Q: What does LDA give for ordered InP$_{0.4}$As$_{0.6}$(100) (No. 119) (film thickness 4.2 Å)?
A: The ionization potential is 5.33 eV.

Task: estimate the r2SCAN result for intermetallic IrRh$_{2}$CoAl$_{4}$ (No. 166).
Answer: formation energy -0.96 eV per atom

Q: What does LDA give for a Pt$_{\mathrm{Au}}$ center (next to 11 Au and 1 Ti) in intermetallic TiAu$_{8}$ (No. 139) (sublattice concentration 1/24) (remark: doubtful: it includes the strain energy of another functional's geometry)?
A: The substitution energy is -0.14 eV.

Q: What does r2SCAN give for ZnGa2Se3Te (C2)?
A: The formation energy is -0.67 eV per atom.

Task: estimate the EAM (force field) result for intermetallic Pt$_{2}$AuAg$_{3}$(0001) (No. 164) (film thickness 21.2 Å).
Answer: surface energy 0.71 J/m²

Q: What does PBEsol give for Se substituting for P in MgCdGe2P4 (I-4) (1 in 16)?
A: The theoretical widest gap near the Fermi level is 0.835 eV and the theoretical gap between filled and empty levels is 0.000 eV.

Q: What does MS-PBEl give for the (11-20) surface of Zr2O (P-3m1) (6.5 Å film)?
A: The theoretical band gap is 0.00 eV.

Task: estimate the MACE-MPA-0 (machine-learned potential) result for hafnium germanate (HfGeO$_{4}$) (No. 88).
Answer: volume 10.6 Å³ per atom
Experimentally, it has a volume of 10.34 Å³/atom (diffraction).

Q: What does PBEsol give for the (11-20) face of Co$_{2}$BiO$_{6}$ (cobalt bismuth oxide) (No. 162) (film thickness 7.3 Å) (remark: doubtful)?
A: The work function is 6.32 eV.

Q: What does PBEsol give for the (100) face of FeCoHfSi$_{2}$ (iron cobalt hafnium silicide) (No. 119) (film thickness 5.6 Å)?
A: The density of states within about 0.2 eV of the Fermi level is 0.807 states/eV per atom.

Q: What does mTASK give for a neutral V$_{\mathrm{Ag}}$ center in KAgO$_{2}$ (potassium silver oxide) (No. 47) (32-atom supercell)?
A: The net spin moment of the cell is 3 μB and the largest spin moment on one atom is 0.688 μB.

Task: estimate the N12 result for a neutral O$_{\mathrm{i}}$ center in AgCuF$_{6}$ (silver copper fluoride) (No. 149) (24-atom supercell).
Answer: net spin moment of the cell 0.002 μB and largest spin moment on one atom 0.032 μB